DFT results

## C$_3$Hf$_2$Zr$_2$ [P-1, triclinic], neutral missing zirconium atom, 28 atoms/cell
LDA results
density of electronic states g(E) within roughly 0.4 eV on either side of the Fermi level: 0.399 states/eV per atom

## VTaC2 [P4mm], neutral V-on-Ta antisite (site 2 of 3), 48-atom cell
HSE06 results
density of electronic states g(E) within roughly 0.4 eV on either side of the Fermi level: 0.323 states/eV per atom

## Ti8CO4 [P-4m2], neutral Ti vacancy (next to 4 O), 26-atom cell
GFN1-xTB (tight binding) results
density of electronic states g(E) within roughly 0.4 eV on either side of the Fermi level: 2.289 states/eV per atom

## HO$_2$SrV [P4/mmm, tetragonal]
r²SCAN-L results
density of electronic states g(E) within roughly 0.4 eV on either side of the Fermi level: 0.328 states/eV per atom
spin polarization near the Fermi level: 93.80 %
largest atomic spin magnetic moment: 1.776 Bohr magnetons
measured: ordered moment 1.56 μB (for V)

## HfZr3Zn8 [P3m1], neutral Zn vacancy (site 1 of 4), 36-atom cell
PBEsol results
density of electronic states g(E) within roughly 0.4 eV on either side of the Fermi level: 0.965 states/eV per atom

## In$_3$Se$_4$ [R-3m, rhombohedral]
PBEsol+D3(BJ) results
density of electronic states g(E) within roughly 0.4 eV on either side of the Fermi level: 0.205 states/eV per atom

## Mg$_3$Pd$_2$PtZn$_3$ [P-62m, hexagonal]
HSE12 results
density of electronic states g(E) within roughly 0.4 eV on either side of the Fermi level: 0.270 states/eV per atom

## AlGa$_4$Ir [I4/mcm, tetragonal]
AM05 results
density of electronic states g(E) within roughly 0.4 eV on either side of the Fermi level: 0.357 states/eV per atom

## In$_3$Te [Pnma, orthorhombic]
PBEsol results
density of electronic states g(E) within roughly 0.4 eV on either side of the Fermi level: 0.374 states/eV per atom

## NiAs-type SeTi, titanium-site tungsten, 1 in every 18 substituted
N12-SX results
density of electronic states g(E) within roughly 0.4 eV on either side of the Fermi level: 0.434 states/eV per atom

## NbO$_8$TiW$_2$ [Pmmm, orthorhombic], neutral missing tungsten atom (site 1 of 2), 36 atoms/cell
PBEsol results
remark: doubtful: the cell isn't fully relaxed
density of electronic states g(E) within roughly 0.4 eV on either side of the Fermi level: 0.382 states/eV per atom

## MoNbO$_4$ [I-4m2, tetragonal], neutral antisite molybdenum on the niobium sublattice, 30 atoms/cell
WC results
density of electronic states g(E) within roughly 0.4 eV on either side of the Fermi level: 0.301 states/eV per atom

## alpha-Cr$_2$Zr
PBEsol results
remark: doubtful: the average over energy may be far from the value at the Fermi level itself, and can even change the other way
density of electronic states g(E) within roughly 0.4 eV on either side of the Fermi level: 0.871 states/eV per atom

## AuIn$_3$Sr$_2$ [Cm, monoclinic], neutral missing gold atom, 24 atoms/cell
PBEsol results
density of electronic states g(E) within roughly 0.4 eV on either side of the Fermi level: 0.487 states/eV per atom

## Ga$_2$HfPd$_4$Sc [P-6m2, hexagonal], hafnium-site tungsten, 1 in every 4 substituted
TM results
density of electronic states g(E) within roughly 0.4 eV on either side of the Fermi level: 0.551 states/eV per atom

## Au$_2$SbY$_5$ [I4/mcm, tetragonal], neutral missing antimony atom, 32 atoms/cell
SCAN+rVV10 results
density of electronic states g(E) within roughly 0.4 eV on either side of the Fermi level: 0.800 states/eV per atom